monoclinic Cs₂Rb₂V₂O₇ (space group #12)
functional: r²SCAN
cell volume per atom: 20.4 Å3/atom

tetragonal La₂RhPt₄Ga₃ (space group #115)
functional: r²SCAN
cell volume per atom: 19.2 Å3/atom

SrCa2Mg3 (space group P4/mmm)
functional: r²SCAN
cell volume per atom: 33.2 Å3/atom

PdCl5 (space group P-1)
functional: r²SCAN+rVV10
cell volume per atom: 23.9 Å3/atom

trigonal LiTl₃Co₂Cl₈ (space group #164)
functional: r²SCAN+U+rVV10
cell volume per atom: 26.2 Å3/atom

tetragonal VFe₂Rh (space group #123)
functional: r²SCAN
cell volume per atom: 12.8 Å3/atom

CoNi7 (space group P-6m2)
functional: r²SCAN
cell volume per atom: 10.6 Å3/atom

monoclinic BaPb₄Zr₂Ti₃O₁₅ (space group #6)
functional: r²SCAN
cell volume per atom: 13.7 Å3/atom

tetragonal Ca₅Ga₂Al (space group #140)
functional: r²SCAN
cell volume per atom: 29.9 Å3/atom

orthorhombic FeUSe₃ (space group #63)
functional: r²SCAN
cell volume per atom: 22.0 Å3/atom
measured: volume 21.98 Å³/atom (297 K, diffraction)

rhombohedral CoNi₂Pd (space group #160)
functional: r²SCAN
cell volume per atom: 11.9 Å3/atom

CeFeSiN (space group P4/nmm)
functional: r²SCAN
cell volume per atom: 14.9 Å3/atom

hexagonal CaPt₂Al₃ (space group #191)
functional: r²SCAN
cell volume per atom: 17.8 Å3/atom

tetragonal Y₂MgRh₄Si₃ (space group #115)
functional: r²SCAN
cell volume per atom: 16.9 Å3/atom

monoclinic AlNSeBr₃ (space group #14)
functional: r²SCAN+rVV10
cell volume per atom: 27.6 Å3/atom

orthorhombic La₂Mg₃In₄ (space group #64)
functional: r²SCAN
cell volume per atom: 26.5 Å3/atom

monoclinic Ba₃Be₂O₅ (space group #14)
functional: r²SCAN
cell volume per atom: 16.6 Å3/atom

trigonal BaCrSbO₆ (space group #149)
functional: r²SCAN+U
cell volume per atom: 14.7 Å3/atom

tetragonal BaMnCuAs₂ (space group #119)
functional: r²SCAN
cell volume per atom: 22.1 Å3/atom

orthorhombic Ba₂CoO₄ (space group #63)
functional: r²SCAN+U
cell volume per atom: 19.5 Å3/atom
measured: Ba2CoO4 (P21/c): volume 16.64 Å³/atom (293 K, diffraction)

orthorhombic La₃Pd₄As₄ (space group #71)
functional: r²SCAN
cell volume per atom: 21.3 Å3/atom

monoclinic WOF₃ (space group #12)
functional: r²SCAN+U+rVV10
cell volume per atom: 12.4 Å3/atom

rhombohedral MnIn₂SnO₆ (space group #146)
functional: r²SCAN+U
cell volume per atom: 12.4 Å3/atom

monoclinic Fr₂Li₃At₅ (space group #12)
functional: r²SCAN+rVV10
cell volume per atom: 42.0 Å3/atom